- TlCsClI [P4mm], (110) face, film thickness 3.5 Å: LDA calculated E_g^dir 2.816 eV
- CaZn3Cu2 [P6/mmm]: PET-MAD-S 1.6 (machine-learned potential) elastic constant C44 47.27 GPa, highest phonon frequency at q = 0 for the cell used in the calculation 238.7 1/cm, E_mix (ref. CaZn₅ and CaCu₅, both P6/mmm) -47.34 meV per atom, Poisson's ratio (Hill) 0.289, aggregate compressional wave velocity V_P 4.472 km/s, transverse sound velocity v_t of the polycrystalline aggregate 2.435 km/s
- HfTiCo2Sb2 [R3m]: PBEsol lattice constant a 4.178 Å, lattice parameter c 20.48 Å
- Au: PBEsol lattice constant a 4.080 Å, calculated density 19.27 g/cm^3, avg. NN distance r_NN 2.885 Å, shortest interatomic distance 2.885 Å [experiment: a = 4.07 Å (cubic), density 19280 kg/m³ (bulk)]
- MoWGeSi₃ [Amm2], (010) face, film thickness 4.6 Å: PBEsol avg. NN distance r_NN 2.528 Å, slab thickness d between the centres of the outermost atoms 2.936 Å, shortest interatomic distance 2.493 Å
- WNbSe₃Te [P3m1], Ta_Nb defect, 1 out of 4: r²SCAN+D3(BJ) lattice constant a 3.440 Å, lattice parameter c 13.13 Å, ΔV_atom/V_atom 0.207 %
- MAX-phase Ti₂CGa, Pb_Ga defect, 12.5% Pb doping: r2SCAN D(E) averaged from about 0.4 eV below to about 0.4 eV above E_F 0.339 states/eV per atom
- Al₂AsSb [P3m1], (112̄0) face, film thickness 8.4 Å: rev-vdW-DF2 electron affinity χ 3.83 eV
- Al₂RhIr [P4/mmm], (110) face, film thickness 8.4 Å: PBEsol D(E) averaged from about 0.2 eV below to about 0.2 eV above E_F 0.432 states/eV per atom
- antifluorite Li2S [Fm-3m], (110) surface, 6.0 Å film: RPBE calculated E_g^dir 3.699 eV
- SrBa [Cmmm], (010) face, film thickness 10.1 Å: PBEsol avg. NN distance r_NN 4.075 Å, slab thickness d between the centres of the outermost atoms 6.742 Å, shortest interatomic distance 4.014 Å
- Tl3Al2GaSe5Te [Cm]: PBE+D3(BJ) CBM effective mass 0.09 m_e
- Zn₄SeO₃ [P4̄3m]: PET-MAD-S 1.6 (machine-learned potential) atomic volume 14.0 A^3/atom
- NiCo₂Si₆ [P3̄m1], V_Si[0] defect (next to 4 Co), 36-atom simulation cell: LDA D(E) averaged from about 0.4 eV below to about 0.4 eV above E_F 0.294 states/eV per atom
- V₃C₂F [P4̄m2]: PBEsol D(E) averaged from about 0.4 eV below to about 0.4 eV above E_F 0.883 states/eV per atom, spin polarisation in the vicinity of the Fermi level 12.81 %, highest spin magnetic moment among all atomic sites 0.543 Bohr magnetons
- MoWSe₄ [C2/m], 2D form, 2-layer: vdW-DF-C09 ionisation energy 5.33 eV
- La₂O₂Se [P3̄m1], V_La[0] defect, 30-atom simulation cell: PBEsol (remark: doubtful) total spin magnetic moment of the cell 0.912 Bohr magnetons
- 1T-SnSe₂, 2D form, 2-layer: PBE+D3(BJ) ionisation energy 5.93 eV
- Fe₂O₃ [R3̄c]: PBEsol atomic volume 8.4 A^3/atom [experiment: Fe2O3 (C2/c): volume 10.07 Å³/atom (293 K, diffraction)]
- SnGe [P6₃mc], Sb_Ge defect, 1 out of 18: r2SCAN (remark: doubtful) energy of substitution 0.45 eV
- NbTaTiC₃ [I4mm]: PBEsol atomic volume 10.7 A^3/atom
- Bi₂SrO₄ [C2/m]: PBE+D3(BJ) calculated VBM–CBM gap 2.44 eV
- Mo₄SSe₇ [Pm], Cl_Se defect (site 5 of 7), 1 out of 14: PET-OMat-S (machine-learned potential) (remark: doubtful: it includes the strain energy of another functional's geometry) energy of substitution 0.23 eV
- AgCuAs2S2 [Pmn21], neutral Ag vacancy, 24-atom cell, from the pure elements: SevenNet-0 (machine-learned potential) E_form 0.44 eV